MS-B86bl gives cotunnite HfO2 (space group Pnma) (+2.4% biaxial strain in the (001) plane) a calculated smallest direct gap of 3.758 eV. In the lab, unstrained HfO2 (monoclinic, P21/c) shows a smallest direct gap of 5.61 eV (powder, 300 K, diffuse reflectance).

HSE06 predicts that Al2PSb (space group P3m1) (+3% uniaxial strain along [11-20], other dimensions held) has a calculated smallest direct gap of 0.707 eV.

revM06 predicts that ZrHfGeS6 (space group P3m1) has a calculated smallest direct gap of 3.486 eV.

HSE06 predicts that ordered BeSe0.75S0.25 (space group Amm2, no. 38) has a calculated smallest direct gap of 4.225 eV.

PBE0-1/3 predicts that NaCl-type MgSe (uniaxial strain ∥ [111]: -2.25%, transverse dimensions constant) has a calculated smallest direct gap of 4.817 eV. In the lab, unstrained MgSe (zincblende, F-43m) shows a band gap of 4.0 eV.

vdW-DF3-opt1 predicts that KGaBr3 (space group C2/m) (on the lattice of RbGaBr3) has a calculated smallest direct gap of 2.930 eV.

DD-r2SCANH gives BaSrBi2S5 (space group Cm, no. 8) a calculated smallest direct gap of 2.254 eV.

HSE06 gives InB4N5 (space group Imm2, no. 44) (pressurized to 1.5 GPa) a calculated smallest direct gap of 3.539 eV.